GGA-PBE run on MoCr2C2N (R-3m, No. 166) finished: mean atomic volume = 8.9 Å³ per atom
PBE0 run on CsLuF4 (Fd-3m) finished: mean atomic volume = 17.5 Å³ per atom
GGA-PBE run on Ba(OH)2·H2O (Pmc21) finished: mean atomic volume = 12.3 Å³ per atom
HSEsol run on BaHgSe2 (Pmc2_1, No. 26) finished: mean atomic volume = 30.5 Å³ per atom; vs measured: volume 30.76 Å³/atom (153 K, diffraction)
PBE0 run on KNa(N3)2 (P2/m, No. 10) finished: mean atomic volume = 17.1 Å³ per atom
GGA-PBE run on BrCl3 (Immm), no spin finished: mean atomic volume = 40.9 Å³ per atom
r²SCAN run on shandite-type Rh3Pb2S2 finished: mean atomic volume = 19.0 Å³ per atom
HSE06+D3 run on BeBrCl (Cmc2_1, No. 36) finished: mean atomic volume = 21.9 Å³ per atom
r²SCAN run on EuNbO4 (I4_1/a, No. 88) finished: mean atomic volume = 12.9 Å³ per atom
HSEsol run on MgZn2P2 (I4_1/acd, No. 142) finished: mean atomic volume = 19.0 Å³ per atom
HSE run on MgAlF5 (Immm, No. 71) finished: mean atomic volume = 11.4 Å³ per atom
rev-vdW-DF2 run on Ba2PoI2 (R-3m) finished: mean atomic volume = 48.6 Å³ per atom